crystal  space group  system  functional  remark  result  lab value
Na2 Nb1 O6 Ta1  #146  under biaxial strain of +2% in the (0001) plane  MACE-MPA-0 (machine-learned potential)  -  volume per atom 12.8 Å³ per atom  -
Li1 Nb1 S3  #161  under biaxial strain of -1.5% in the (0001) plane  PBE0@PBE  -  computed E_g^dir 2.567 eV  -
BiPN2F2  -  sheet  PBE+D3(BJ)  -  electron affinity χ 2.65 eV  -
P6 Ta5  #193  -  SevenNet-0 (machine-learned potential)  -  single-crystal elastic constant C44 47.18 GPa  -
2H-CuInO2  #194  shear strain of +2.4% between the [11-20] and [0001] directions  PBE  without LO-TO splitting  highest Γ-point phonon frequency 676 cm^-1  unstrained CuInO2 (3-layer polytype, R-3m): highest zone-centre phonon = 678 cm⁻¹ (powder, Raman)
Ni2 Pd1  #194  -  PBEsol  -  volume per atom 12.1 Å³ per atom  -
Ca1 Ga3 H3 Si3 Sr2  #146  -  PET-OMat-S+D3(BJ) (machine-learned potential)  -  volume per atom 17.6 Å³ per atom  -
Cs2 N1 O6 P1  #6  under biaxial strain of -2% in the (100) plane  PBEsol  -  E_strained − E_unstrained 0.757 meV/atom; average in-plane stress (tensile positive) -0.228 GPa  -
Ge4 Si1 Sn3  #156  -  r2SCAN  doubtful: it includes the strain energy of another functional's geometry  ΔH_f 0.09 eV atom⁻¹  -
Ba1 Cu1 O3 Sr1  #44  under biaxial strain of -2% in the (001) plane  PBE  -  E_strained − E_unstrained 6.551 meV/atom; average in-plane stress (tensile positive) -3.238 GPa  -
Al1 In1 N4 Sc2  #115  uniaxially strained by -0.75% along [100]  PBE  -  m_e* 0.31 m_0  -
Al3P2As  P3m1  -3.6% uniaxial strain along [0001]  r2SCAN+D3(BJ)-ATM  -  volume per atom 20.6 Å³ per atom  -
Fe2PdMn  P3m1  +2% biaxial strain in the (0001) plane, other dimensions held  rVV10  not the ground state; doubtful  average DOS within approximately ±0.2 eV of the Fermi level 1.320 states/eV per atom; ⟨v_F⟩ 2.341 10⁵ m/s; DOS spin polarization near E_F -27.36 %; maximum atom-resolved spin moment 2.589 μB; E_strained − E_unstrained -3.908 meV/atom; average in-plane stress (tensile positive) 3.424 GPa  -
NiAs-type PtBi  -  -  PBE  -  incompressibility 107 GPa  -
Ca1 O6 Pb1 Sn2  #38  -  vdW-DF  doubtful  hole eff. mass (directional harmonic avg.) 1.832 m_0  -
alpha-Ti3Au  -  -  PBEsol  -  incompressibility 148 GPa  -
Ga2 S1 Se1  -  nanosheet  PBEsol+D3(BJ)  doubtful  electron affinity χ 4.16 eV  -
Cd5ZnS5Se  P3m1  at 1 GPa  Stillinger-Weber (force field)  -  volume per atom 24.0 Å³ per atom  -
Au1 Cu1 In2 Sn6  #5  -  PBEsol  -  ΔH_f -0.07 eV atom⁻¹  -
Cl2 Cs1 I1  #166  shear strain of +4.5% between the [0001] and [1-100] directions  r2SCAN  without LO-TO splitting  highest Γ-point phonon frequency 261 cm^-1  -
rocksalt PbTe  #225  uniaxially strained by +2.4% along [001]  GW (G₀W₀@PBE)  -  computed E_g^dir 1.064 eV  unstrained PbTe (rocksalt, Fm-3m): smallest direct gap = 0.32 eV (300 K)
Al3 B5 N8  #44  -  optB88-vdW  -  ΔH_f -1.09 eV atom⁻¹  -
Hg1 S2 Se2 Zn3  #8  -  PET-OMat-S (machine-learned potential)  -  ΔH_f -0.58 eV atom⁻¹  -
Ge3Si5  Amm2  -2% biaxial strain in the (100) plane  PBEsol  -  volume per atom 20.4 Å³ per atom  -
Nb1 O6 Sr2 Ti1  #123  -  LDA  doubtful: it includes the strain energy of another functional's geometry  ΔH_f -3.40 eV atom⁻¹  -
TlGaF4  I-4m2  -  revPBE  -  m_e* 0.67 m_0  -
O6 Ti1 Zn2 Zr1  #146  -  PBE0  -  computed E_g^dir 5.253 eV  -
ReO3-type AlF3  -  uniaxially strained by +1.5% along [001]  PBEsol  -  volume per atom 11.9 Å³ per atom  unstrained AlF3 (R-3c): volume = 10.92 Å³/atom (diffraction)
C1 Ge3 Sn4  #38  -  LDA  -  average DOS within approximately ±0.2 eV of the Fermi level 0.126 states/eV per atom  -
Ge1 Si1  #187  uniaxially strained by -1.6% along [11-20]  PET-OMat-S (machine-learned potential)  -  minimum optical phonon frequency ω_min at the Γ point (imaginary modes negative) 51.85 cm^-1  -
CoNi3Al4  Im-3m  -  AM05  -  magnetic moment 0.07 μ_B/atom  -
Mn2 S1 Te1  #166  -  SCAN  doubtful  average DOS within approximately ±0.2 eV of the Fermi level 0.085 states/eV per atom  -